[CHGNet 0.3.0+D3(BJ) (machine-learned potential)] LiInPCl (space group R3m, No. 160), at 4 GPa: lowest q = 0 optical phonon frequency ν_opt (minus sign if imaginary) = 63.91 cm⁻¹
[DFT (LDA)] LiZr4N4Cl4 (space group R-3m), +1.5% biaxial strain in the (0001) plane, other dimensions held: D(E) averaged from about 0.4 eV below to about 0.4 eV above EF = 0.152 states/eV per atom
[PET-OMat-S (machine-learned potential)] SmCe (space group P4/mmm, No. 123): G_VRH = 20.44 GPa, VRH-averaged elastic modulus E = 49.69 GPa, C11 = 59.79 GPa, C12 = -0.69 GPa, C13 = 24.03 GPa, C33 = 52.13 GPa
[PBE+U] Sr2Mg2CoF10 (space group C2/m, No. 12): magnetization M = 0.00 Bohr magnetons per atom
[DFT-PBEsol] ZnTe (space group P63mc, No. 186), ε_[11-20] = -0.75%, uniaxial: mean transverse normal strain = 0.211 %
[DFT-PBE] Y3Fe3Ga8 (space group Immm, No. 71): enthalpy of formation = -0.46 eV atom⁻¹
[MACE-MPA-0 (machine-learned potential)] CrTiCN (space group P4/mmm, No. 123) (remark: without LO-TO splitting): highest optical phonon frequency at Γ = 436 cm⁻¹
[PET-MAD-S 1.6 (machine-learned potential)] Hf2ZrTiO8 (space group P2), +2% biaxial strain in the (001) plane: energy relative to the unstrained structure = 8.795 meV atom⁻¹, average in-plane stress (tensile positive) = 5.288 GPa
[vdW-DF-cx] zincblende SiSn: computed Eg (direct) = 0.552 eV
[DFT (LDA)] vacancy-ordered double perovskite Rb2TeCl6 (space group Fm-3m), -2.4% biaxial strain in the (001) plane: electron effective mass = 0.43 m_0
[WC] NaLiLa2Hf4O12 (space group P1, No. 1), with the lattice vectors of NaLiLa2Ti4O12: computed Eg (direct) = 3.509 eV
[DFT-PBE] Pb2SnTiO6 (space group P4mm, No. 99): C44 = 17.27 GPa, Voigt-Reuss-Hill Poisson ratio ν_VRH = 0.316, longitudinal sound velocity vl (polycrystalline) = 3.800 km/s, aggregate shear-wave velocity VS = 1.972 km/s, ΘD (elastic) = 268.2 K, directional harmonic mean hole mass ⟨1/mh*⟩⁻¹ = 0.705 m_0
[GLLB-SC] 3C-SiC (space group F-43m, No. 216), +1.5% biaxial strain parallel to (111): directional harmonic mean hole mass ⟨1/mh*⟩⁻¹ = 0.571 m_0 [expt.: unstrained SiC (3C, F-43m): hole mass = 0.45 m_e]
[PBEsol+D3] ZnSiN2 (space group R3m): bulk elastic modulus = 189 GPa
[revPBE] La2NiCuSb4 (space group P-4m2, No. 115): volume = 25.7 Å3/atom
[rSCAN] W3Se5S, sheet (remark: doubtful): electron affinity (EA) = 3.50 eV
[DFT-PBEsol] Pd3Hg (space group Pm-3m): D(E) averaged from about 0.2 eV below to about 0.2 eV above EF = 0.990 states/eV per atom, mean Fermi velocity ⟨vF⟩ = 3.527 10⁵ m/s, G_VRH = 41.04 GPa, VRH-averaged elastic modulus E = 114.2 GPa, C11 = 202.9 GPa, C12 = 161.8 GPa
[DFT-PBEsol] zinc-blende GaN (space group F-43m): electron effective mass = 0.16 m_0 [expt.: electron mass = 0.15 m_e (zincblende)]
[DFT (LDA)] Fe2PtNi (space group Pmm2, No. 25), (010)-plane biaxial strain: -1.5%, cell clamped out of plane: magnetization M = 1.46 Bohr magnetons per atom
[BLYP] Fe2PtCo (space group Pmmm, No. 47) (remark: doubtful: it includes the strain energy of another functional's geometry): enthalpy of formation = -0.04 eV atom⁻¹
[DFT-PBEsol] Ti4AlSi3 (space group Pm, No. 6), -0.8% biaxial strain parallel to (010): volume = 14.9 Å3/atom
[DFT-r2SCAN] KMnCO3F (space group P-6m2) (remark: not the ground state): volume = 13.0 Å3/atom
[DFT-PBEsol] SnSSe, two-dimensional crystal, +1% in-plane biaxial strain: lowest q = 0 optical phonon frequency ν_opt (minus sign if imaginary) = 132.9 cm⁻¹
[GFN1-xTB (tight binding)] InN (space group P-6m2, No. 187): volume = 15.2 Å3/atom [expt.: InN (P63mc): volume = 15.39 Å³/atom (diffraction)]
[PBEsol+D3(BJ)] SnO2 (space group P6222, No. 180): electron effective mass = 0.40 m_0 [expt.: SnO2 (P42/mnm): electron mass = 0.3 m_e (density-of-states)]
[WC] YScO3 (space group R32, No. 155) (remark: doubtful: it includes the strain energy of another functional's geometry): enthalpy of formation = -3.60 eV atom⁻¹
[DFT-PBEsol] Re2SeMoO12 (space group P4mm, No. 99), with the lattice vectors of Re2WMoO12 (remark: doubtful): D(E) averaged from about 0.4 eV below to about 0.4 eV above EF = 0.117 states/eV per atom
[DFT-r2SCAN] C15 KBi2: density ρ = 6.991 g/cm^3, average nearest-neighbor distance ⟨dNN⟩ = 3.567 Å, lattice constant a = 9.541 Å, K-site bond length averaged over the 16 nearest neighbours = 3.999 Å [expt.: a = 9.501 Å (C15)]
[SCAN] CsCl-type AlPd: D(E) averaged from about 0.2 eV below to about 0.2 eV above EF = 0.298 states/eV per atom, G_VRH = 65.67 GPa, VRH-averaged elastic modulus E = 175.4 GPa, C11 = 229.8 GPa, C12 = 151.9 GPa, C44 = 93.14 GPa
[PBE+D3(BJ)] 2H-WSe2, ε_[0001] = -1.2%, uniaxial: lattice constant a = 3.283 Å, cell length c = 12.63 Å, density ρ = 9.623 g/cm^3, average nearest-neighbor distance ⟨dNN⟩ = 2.535 Å, min. Se–1NN distance = 2.535 Å, maximum distance from Se to its first-shell neighbors = 2.535 Å [expt.: unstrained WSe2 (2H, P63/mmc): a = 3.286 Å; unstrained WSe2 (hexagonal, P63/mmc): density = 9 g/cm³]
[DFT-r2SCAN] Ti2Ag (space group I4/mmm), at 1.5 GPa: computed bandgap energy = 0.00 eV
[MACE-MPA-0 (machine-learned potential)] Al4PAs3 (space group I-42m): volume = 22.7 Å3/atom